First-principles data

Crystal & Space group & System & experimental value & Functional & Result \\
\hline
Ni2AsSe2 & - & sheet, two layers, parallel, Se over Se & - & MVS & density of states within about 0.2 eV of the Fermi level 0.484 states/eV per atom \\
V2B3 & Cmcm & - & volume = 8.41 Å³/atom (diffraction) & SOGGA & volume 8.1 Å³ per atom \\